formula	space group	system	functional	remark	calculated min. direct gap [eV]	measured
InAl2B2N5	Imm2, #44	-	r²SCAN	-	2.703	-
BeTe	F-43m	+1% uniaxial strain along [001]	HSE	-	4.470	unstrained BeTe (zinc blende, F-43m): smallest direct gap = 4.1 eV (300 K, optical reflection)
post-perovskite CaPtO3	-	-	TPSS	-	1.488	-
BaGaAs (barium gallium arsenide)	P3m1, #156	-	HSE12s	-	0.948	-
PbO2 (lead oxide)	Pnnm, #58	at 3 GPa	HISS	doubtful	1.735	-
InGa2AlSb2As2	Cm, #8	-	DD-PBE0	-	0.526	-
ZnGaAsS	R3m, #160	+2.25% biaxial strain in the (0001) plane, other dimensions held	GGA-PBEsol	-	0.750	-
YPSe4	P-1	at 0.5 GPa	HSE06+D3(BJ)	-	1.846	-
Na2YSbTe4	P2/m, #10	-	HSE	-	1.712	-
AlB3N4	P-43m, #215	-	DFT-LDA	-	3.498	-
Cd2InAl3O8	R-3m	on the lattice of Zn2InAl3O8	GGA-PBEsol	-	2.583	-
YTlSSe	P-6m2, #187	-3.6% uniaxial strain along [0001], other dimensions held	GLLB-SC	-	3.370	-
Al6P2AsSb3	P3m1	on the lattice of Ga6P2AsSb3	evGW0@r2SCAN	-	1.400	-
In2Al5P7	I-4m2	on the lattice of In2Al5As7	GGA-PBEsol	-	1.387	-
SrCaS2 (strontium calcium sulfide)	R-3m, #166	-	r²SCAN	-	3.473	-
Sr2AlTaO6 (strontium aluminum tantalum oxide)	P4/mmm, #123	-	GGA-PBEsol	-	1.711	-
Sr2SnO4 (strontium tin oxide)	P2_1/m, #11	-	HSE	-	4.166	Sr2SnO4 (Cmce): optical gap = 4.6 eV (roughly, at an unstated temperature, by optical absorption)
B2AlP2As	I-4m2, #119	-	RS-DDH	-	1.349	-
GaY4N5	Imm2	-	r²SCAN	-	2.360	-
In6P3SbAs2	Cm, #8	-	HSEsol	-	0.322	-
HfZrGe2O8	I-4m2, #119	+3% biaxial strain in the (100) plane	r²SCAN	-	4.666	-
Ga4AlP5 (gallium aluminum phosphide)	I-4, #82	-	M06-2X	-	4.965	-
MgCd4Te5	I-4m2	-	HSE	-	1.818	-
Cu2CdSiS4	Pmn21	+1.5% uniaxial strain along [010], other dimensions held	GW (G0W0 from r2SCAN)	doubtful: the differences between the cells may be largely numerical noise or rounding	1.863	unstrained Cu2CdSiS4 (orthorhombic, Pmn21): band gap = 2.45 eV